First-principles data

We ran HSE06 on ZrTiW2Si2 (space group P4mm) and found that its atomic volume is 16.3 Å3/atom. We ran MS-PBEl on PdCuS2 (space group Pmna) and found that its atomic volume is 18.6 Å3/atom. When Al2NiSi (space group P63/mmc) is calculated with r2SCAN+rVV10, the atomic volume is 13.8 Å3/atom. We ran HSE06 on Ir3Ru (space group Pm-3m) and found that its atomic volume is 13.8 Å3/atom. We ran PET-OMat-S (machine-learned potential) on HfTaNbAu (space group I4/mmm) and found that its atomic volume is 18.9 Å3/atom. When LiAlS2 (space group I-42d) is calculated with r2SCAN, the atomic volume is 19.8 Å3/atom. Measurements on Nb3In (Pm-3n) find a volume of 18.64 Å³/atom (diffraction). When A15 Nb3In is calculated with PET-OMAD-S (machine-learned potential), the atomic volume is 18.2 Å3/atom. When In3Al2As5 (space group I-4m2) is calculated with r2SCAN, the atomic volume is 26.1 Å3/atom. We ran r2SCAN on Sc2InN3 (space group I4/mmm) (+0.75% (001) biaxial strain) and found that its atomic volume is 12.0 Å3/atom. In experiments on Ag3AuSe2 (I4132), the volume is 20.52 Å³/atom (diffraction). We ran PET-OMat-S (machine-learned potential) on Ag3AuSe2 (space group R32) and found that its atomic volume is 26.7 Å3/atom. We ran PET-MAD-S 1.6 (machine-learned potential) on CuInAl3GaO8 (space group R3m) and found that its atomic volume is 10.1 Å3/atom. When BiSbAlS4Br (space group Cm) is calculated with r2SCAN+D3(BJ)-ATM, the atomic volume is 23.7 Å3/atom. When BeCN2 (space group I-4m2) (+3% (001) biaxial strain) is calculated with optB86b-vdW, the atomic volume is 10.0 Å3/atom. We ran LDA on Li2CdSiSe4 (space group I-4) and found that its atomic volume is 23.0 Å3/atom. We ran PET-OMAD-S (machine-learned potential) on Ti3Mo2Zr3C8 (space group P3m1) and found that its atomic volume is 13.9 Å3/atom. We ran r2SCAN on SrLaPt2As2 (space group P-3m1) and found that its atomic volume is 23.1 Å3/atom.